Compound & Symmetry & System & Functional & Remark & Result & experiment \\
\hline
BP & P$\bar{6}$m2, no. 187 & -2% (0001) biaxial strain & rev-vdW-DF2 & - & lattice constant a 3.146 Å; lattice constant c 7.143 Å; density 2.267 g/cm³; mean distance to the nearest neighbour 1.816 Å; shortest distance from B to its first shell of neighbours 1.816 Å; longest distance from B to its first shell of neighbours 1.816 Å & unstrained BP (F-43m): density = 2.9 g/cm³ \\
Nb$_3$WC$_2$ & Cm, no. 8 & under uniaxial strain of +0.5% in the [001] direction & GGA-PBEsol & - & computed band gap 0.00 eV & - \\
InGaTe$_2$ & P$\bar{6}$m2, no. 187 & - & PBEsol+D3 & doubtful: the gap is so narrow that the bands may be crossed or inverted & computed smallest direct gap 0.229 eV & - \\
CoTiAl$_2$ & R3m, no. 160 & with the lattice vectors of CoCuAl$_2$ & GGA-PBEsol & - & density of states within about 0.2 eV of the Fermi level 1.070 states/eV per atom; mean Fermi velocity 2.337 10⁵ m/s; largest spin moment on one atom 0.084 μB; Drude plasma energy (mean over directions) 4.084 eV; Drude plasma energy (in the basal plane) 4.127 eV; Drude plasma energy (along c) 3.997 eV & - \\
CrN & P$\bar{6}$m2, no. 187 & - & GGA-PBE & - & density of states within about 0.2 eV of the Fermi level 0.712 states/eV per atom; mean Fermi velocity 3.286 10⁵ m/s & - \\
Hf2TaC3 & C2/m & C2/m order with 44% unlike pairs & optB88-vdW & doubtful: it includes the strain energy of another functional's geometry & formation energy -1.00 eV per atom & - \\
Sc$_2$In$_2$GaN$_5$ & R3m, no. 160 & under uniaxial strain of +1% in the [0001] direction & GGA-PBEsol & - & hole mass (harmonic mean over directions) 0.446 m_e; energy relative to the unstrained cell 1.250 meV/atom; uniaxial stress, positive in tension 3.551 GPa & - \\
LiGeNO & Pca2$_1$, no. 29 & - & GGA-PBEsol & - & density 4.174 g/cm³; mean distance to the nearest neighbour 1.812 Å; lattice constant a 5.405 Å; lattice constant b 6.466 Å; lattice constant c 4.989 Å; mean distance from the Ge site to its 4 nearest neighbours 1.836 Å & - \\
Y$_2$ScInN$_4$ & R3m, no. 160 & - & GGA-PBEsol & - & volume 13.1 Å³ per atom & - \\
ScB$_5$P$_6$ & Amm2, no. 38 & - & vdW-DF-cx & doubtful: it includes the strain energy of another functional's geometry & formation energy 0.20 eV per atom & - \\
GeSi$_2$O$_6$ & C222, no. 21 & - & GGA-PBEsol & - & lattice constant a 5.143 Å; lattice constant b 9.049 Å; lattice constant c 5.669 Å; density 2.830 g/cm³; mean distance to the nearest neighbour 1.630 Å; shortest distance from Ge to its first shell of neighbours 1.731 Å & - \\
TiSi2O6 & C222 & - & MACE-MPA-0 (machine-learned potential) & - & volume 15.9 Å³ per atom & - \\
monoclinic AlNbO$_4$ & - & -1.5% (001) biaxial strain & GGA-PBE & - & volume 11.8 Å³ per atom & - \\
Li$_3$Mg$_3$Ag$_2$ & Amm2, no. 38 & +1% (001) biaxial strain & GGA-PBEsol & - & lattice constant a 4.859 Å; lattice constant b 5.948 Å; lattice constant c 10.10 Å; density 3.522 g/cm³; mean distance to the nearest neighbour 2.853 Å; shortest distance from Mg to its first shell of neighbours 2.809 Å & - \\
zinc-blende BeSe & F$\bar{4}$3m, no. 216 & under uniaxial strain of -2.4% in the [111] direction & GFN1-xTB (tight binding) & - & volume 16.7 Å³ per atom & - \\
Co$_3$Pt$_2$Cu$_3$ & P4mm, no. 99 & - & LAK & - & computed band gap 0.00 eV & - \\
In$_2$AlAs$_3$ & I$\bar{4}$m2, no. 119 & - & r2SCAN meta-GGA & - & lattice constant a 4.212 Å; lattice constant c 17.89 Å; density 5.037 g/cm³; mean distance to the nearest neighbour 2.556 Å & - \\
GeIn2Te4 & R3m & - & PET-MAD-S 1.6 (machine-learned potential) & doubtful: it includes the strain energy of another functional's geometry & formation energy -0.29 eV per atom & - \\
cadmoselite (CdSe) & - & under uniaxial strain of -2% in the [0001] direction & rev-vdW-DF2 & - & energy relative to the unstrained cell 1.976 meV/atom; uniaxial stress, positive in tension -1.035 GPa & - \\
Ta4Nb4SiCN4 & C222 & -3% biaxial strain in the (001) plane & PET-MAD-S 1.6 (machine-learned potential) & - & energy relative to the unstrained cell 30.26 meV/atom; mean in-plane stress, positive in tension -13.07 GPa & - \\
B2 ZrRu & Pm-3m & - & GGA-PBEsol & - & density of states within about 0.2 eV of the Fermi level 0.312 states/eV per atom; mean Fermi velocity 6.664 10⁵ m/s & - \\
3R-CuAlO$_2$ & - & - & rigid-ion Morse (force field) & - & volume 9.8 Å³ per atom & volume = 10.04 Å³/atom (diffraction) \\
HfVNb$_2$N$_4$ & Pmm2, no. 25 & - & MACE-MPA-0 (machine-learned potential) & - & bulk modulus 253 GPa & - \\
WP & P$\bar{6}$m2, no. 187 & - & GGA-PBE & - & formation energy -0.41 eV per atom & - \\
In$_4$ISe$_2$S & Cm, no. 8 & - & MACE-MPA-0 (machine-learned potential) & without LO-TO splitting & highest zone-center phonon frequency 268 cm⁻¹ & - \\
NbMo & Cmmm, no. 65 & +3% (100) biaxial strain & SCAN & - & volume 17.2 Å³ per atom & - \\
In$_2$Ga$_3$P$_5$ & R3m, no. 160 & - & PET-OMat-S+D3(BJ) (machine-learned potential) & without LO-TO splitting & highest zone-center phonon frequency 381 cm⁻¹ & - \\
CoCuAl2 & P-6m2 & - & EAM (force field) & doubtful: it relaxed to a cell whose proportions differ from the given one's by over 8% & shear modulus (Hill average) 25.64 GPa; Young's modulus (Hill average) 69.33 GPa; elastic constant C11 135.2 GPa; elastic constant C12 77.39 GPa; elastic constant C13 48.59 GPa; elastic constant C33 101.6 GPa & - \\
IrNiSi & F$\bar{4}$3m, no. 216 & with the lattice vectors of CoNiSi & DFT-LDA & - & density of states within about 0.2 eV of the Fermi level 0.588 states/eV per atom; mean Fermi velocity 4.516 10⁵ m/s; largest spin moment on one atom 0.000 μB & - \\
Mg2SnSiO6 & R3 & - & GGA-PBEsol & - & mean electron effective mass 0.37 electron masses & - \\
Bi$_2$RuAlO$_6$ & P4/mmm, no. 123 & - & vdW-DF-cx & - & computed band gap 0.00 eV & - \\
Ta$_3$W$_2$Pt$_5$ & P4/mmm, no. 123 & -1.5% (001) biaxial strain & EAM (force field) & doubtful: it relaxed to a cell whose proportions differ from the given one's by over 8% & volume 16.4 Å³ per atom & - \\